| crystal | symmetry | case | functional | remark | result | measured |
|---|---|---|---|---|---|---|
| ZrNi₂Sb | #194 | - | DFT-HSE06 | - | formation energy -0.68 eV atom⁻¹ | - |
| CaTaN₂ | #166 | - | PET-MAD-S 1.6 (machine-learned potential) | - | K0 208 GPa | - |
| Ni3Cu | R-3m | - | DFT-r2SCAN | - | magnetization M 0.50 μB/atom | - |
| MgZnSeTe | Cc | - | DFT-PBEsol | - | K0 48 GPa | - |
| TaCoGe | #186 | - | SOGGA11 | - | formation energy -0.51 eV atom⁻¹ | - |
| Sc₂B₂AlN₅ | #160 | - | HISS | - | theoretical energy gap 2.00 eV | - |
| SnGe3Se4 | P3m1 | - | DFT-HSE06 | - | theoretical energy gap 0.42 eV | - |
| In2Au4AsBi | I4/mmm | - | DFT-HSE06 | doubtful: it relaxed to a cell whose proportions differ from the given one's by over 8% | volume 22.7 Å³ per atom | - |
| Cs₂RbAsF₆ | #225 | +1.6% axial strain along [110] at fixed cross-section | DFT-PBEsol | - | softest optical mode frequency at q = 0 (negative if unstable) -56.16 cm^-1 | - |
| zircon-type HfSiO₄ | - | - | DFT-PBEsol | - | formation energy -3.32 eV atom⁻¹ | formation enthalpy -2050.6 kJ/mol (hafnon (zircon structure), 298 K, drop solution calorimetry) |
| Na₂Ga₂Se₃Te | #5 | in the Ag₂Ga₂Se₃Te lattice | DFT-HSE06 | - | mean nearest-neighbour (NN) spacing 2.496 angstrom; average of the 4 shortest interatomic distances from the Na site 2.790 angstrom | - |
| Cs₂BaSn₂Te₄ | #12 | - | r2SCAN+SOC | - | formation energy -1.07 eV atom⁻¹ | - |
| YMn₂Sn₂ | #139 | - | DFT-PBEsol | not the ground state | softest optical mode frequency at q = 0 (negative if unstable) 82.43 cm^-1 | - |
| ZrPd3Au2 | Cmmm | -2% biaxial strain in the (001) plane | DFT-r2SCAN | without LO-TO splitting | highest-frequency Γ mode without LO–TO splitting 205 cm^-1 | - |
| Hf₂ZrS₄Te₂ | #156 | pressure: 2 GPa | SCAN+rVV10 | - | volume 23.6 Å³ per atom | - |
| K2Mg2Si2O7 | P-31m | - | DFT-PBEsol | - | volume 11.4 Å³ per atom | - |
| GaAl₂P₂Sb | #119 | +2% (001) biaxial strain | DFT-r2SCAN | - | ε⊥ (normal to the (001) plane) -1.863 % | - |
| NaBeBi | #194 | - | DFT-HSE06 | - | formation energy -0.08 eV atom⁻¹ | - |
| NiAs-type PtSn | - | - | PET-OMat-S (machine-learned potential) | - | formation energy -0.58 eV atom⁻¹ | formation enthalpy -117.2 kJ/mol (298 K, direct calorimetry) |
| Sc₄InN₅ | #87 | - | DFT-r2SCAN | - | elastic constant C13 123.0 GPa; elastic constant C33 374.3 GPa; elastic constant C44 163.2 GPa; Poisson's ratio (Hill) 0.214; polycrystalline P-wave velocity 8.793 km s⁻¹; transverse sound velocity vt of the polycrystalline aggregate 5.303 km s⁻¹ | - |
| SnPb₅Te₆ | #162 | - | DFT (LDA) | - | ΘD (elastic) 171.9 K | - |
| InGa2AlAs4 | Amm2 | - | AM05 | - | mixing enthalpy with respect to Amm2 In₃AlAs₄ and Amm2 Ga₃AlAs₄ 15.21 meV atom⁻¹ | - |
| HfSnO₄ | #65 | SL with (m, n) = (1, 1) | DFT-PBEsol | - | theoretical energy gap 2.29 eV | - |
| Sr₂In₃Sn | #8 | - | PET-OMAD-S (machine-learned potential) | - | volume 29.1 Å³ per atom | - |
| ScAuAg | #107 | +2% uniaxial strain parallel to [110] | DFT-HSE06 | without LO-TO splitting | highest-frequency Γ mode without LO–TO splitting 218 cm^-1 | - |
| Ba₂SnO₄ | #55 | - | DFT-PBEsol | - | mh* (harmonic average over directions) 1.479 m_0; G_VRH 37.18 GPa; E_VRH 99.13 GPa; Poisson's ratio (Hill) 0.333; polycrystalline P-wave velocity 4.762 km s⁻¹ | - |
| InBPAs | #25 | - | WC | - | density of electronic states g(E) within roughly 0.2 eV on either side of the Fermi level 0.067 states/eV per atom | - |
| AgAlSeTe | #9 | - | r2SCAN+SOC | - | CBM effective mass 0.15 m_0 | - |
| LiSrCuF6 | P312 | - | SevenNet-0 (machine-learned potential) | - | K0 54 GPa | - |
| AgInSTe | #24 | - | DFT-r2SCAN | - | formation energy -0.45 eV atom⁻¹ | - |
| In2LuAlS6 | R3 | on the lattice of Y2LuAlS6 | DD-RSH-CAM | - | theoretical energy gap 2.39 eV | - |
| AuInSn₂ | #123 | - | DFT-PBEsol | without LO-TO splitting | highest-frequency Γ mode without LO–TO splitting 109 cm^-1 | - |